mercury zinc sulfide HgZn₂S₃ in R3m; PBEsol; elastic stiffness c13 49.68 GPa; elastic stiffness c33 134.8 GPa; elastic stiffness c44 22.59 GPa; Poisson's ratio νH in the Hill approximation 0.339; polycrystalline P-wave velocity 4.316 km s⁻¹; speed of sound (shear waves, polycrystal) 2.128 km s⁻¹
Pt5Mg in P4/mmm, on the lattice of Pt5Ag; MACE-MPA-0 (machine-learned potential) (remark: without LO-TO splitting); highest optical phonon frequency at Γ 261 cm⁻¹
dipotassium peroxide in P6₃/mmc; HSE06; calculated lowest direct band-gap energy E_dir 4.239 eV
beta-cristobalite silicon(IV) oxide in I4̄2d; rigid-ion Morse (force field) (remark: doubtful); volume per atom 17.0 Å³/atom [measured: SiO2 (P3121): volume 12.58 Å³/atom (diffraction)]
palmierite-type strontium orthovanadate, -2.4% biaxial strain in the (0001) plane; PET-OMAD-S+D3(BJ) (machine-learned potential); volume per atom 13.0 Å³/atom [measured: unstrained Sr3V2O8 (R-3m): volume 14.10 Å³/atom (diffraction)]
Al2CO in R-3m, +3% biaxial strain in the (11-20) plane; PBEsol; volume per atom 10.4 Å³/atom
As₃GeMg₂PPb in P1; LDA; calculated lowest direct band-gap energy E_dir 0.345 eV
lutetium scandium indium nitride Lu₂Sc₃In₂N₇ in R3m; MACE-MPA-0 (machine-learned potential); ΔEf -1.31 eV atom⁻¹
ZrPtNi4 in F-43m; WC; calculated band-gap energy 0.00 eV
Ca2AuGa3 in Cm; PBEsol; volume per atom 20.6 Å³/atom
palladium lead fluoride PdPbF₆ in R3̄, -2% biaxial strain in the (0001) plane; r²SCAN; energy relative to the unstrained structure 1.164 meV per atom; average in-plane stress (σxx + σyy)/2 (tensile > 0) -0.649 GPa
Mg-Rh-Cu compound MgRhCu₂ in P4/mmm; TM; ΔEf -0.15 eV atom⁻¹